Simulation summary

Within DFT (PBE), MgTiO3 in Pm-3m is found to have a calculated VBM–CBM gap of 1.58 eV. When MgTiO3 (geikielite, R-3) is measured, the band gap is 3.7 eV.
NaMg14Ta in P-6m2 was studied in SCAN, where its average DOS within approximately ±0.4 eV of the Fermi level equals 0.502 states/eV per atom.
Within r2SCAN meta-GGA, rock-salt AlSb in Fm-3m is found to have an average DOS within approximately ±0.2 eV of the Fermi level of 0.540 states/eV per atom and a mean Fermi speed of 8.820 10⁵ m/s.
rhombohedral Sb3Ga2PAs4 in R3m was studied in TPSS (remark: doubtful: the cells may differ in a second way, such as a distortion that only some of them made, so their differences needn't come from the stated change), where its average DOS within approximately ±0.2 eV of the Fermi level equals 0.084 states/eV per atom.
Within DFT-LDA, beta-FeB ((001) plane strained biaxially by +1.6%, remaining dimensions unchanged) is found to have an average DOS within approximately ±0.2 eV of the Fermi level of 0.856 states/eV per atom, a spin polarisation near the Fermi level of -76.53 % and a highest spin magnetic moment among all atomic sites of 1.151 μ_B. In experiments on unstrained FeB (Pnma), the ordered moment is 1.1 μB (for Fe, 4 K, magnetisation).
Within DFT (PBE), tetragonal FeCoNi in I4mm is found to have a volume per atom of 11.4 Å³ per atom.
monoclinic FeTeS in P21/c was studied in DFT (PBE), where its length of lattice vector a equals 5.889 Å, its b-axis length equals 5.926 Å, its cell parameter along the c axis equals 5.969 Å, its crystallographic density Dx equals 6.895 g cm⁻³, its average nearest-neighbor distance equals 2.395 Å and its lattice angle β of the conventional cell equals 94.73 deg.
anatase TiO2 ((110) in-plane biaxial strain of -1%) was studied in r2SCAN+rVV10 (remark: doubtful), where its orientationally averaged effective hole mass (harmonic average) equals 1.429 m₀. Measurements on unstrained TiO2 (anatase, I41/amd) find a hole mass of 0.8 m_e (298 K).
Within DFT (PBEsol), hexagonal Ge6SiO8 in P63mc is found to have a volume per atom of 15.9 Å³ per atom.
Within PET-OMat-S (machine-learned potential), orthorhombic RuRhCo2 in Cmmm ((001) plane strained biaxially by +1.6%, remaining dimensions unchanged) is found to have an E_strained − E_unstrained of 8.527 meV per atom and a direction-averaged in-plane stress σip (positive for tension) of 6.624 GPa.
Li2ClI in R-3m was studied in PET-OMat-S (machine-learned potential), where its volume per atom equals 22.2 Å³ per atom.
rhombohedral InGa4As5 in R3m was studied in MACE-MPA-0 (machine-learned potential), where its minimum optical phonon frequency ω_min at the Γ point (imaginary modes negative) equals 35.49 cm^-1.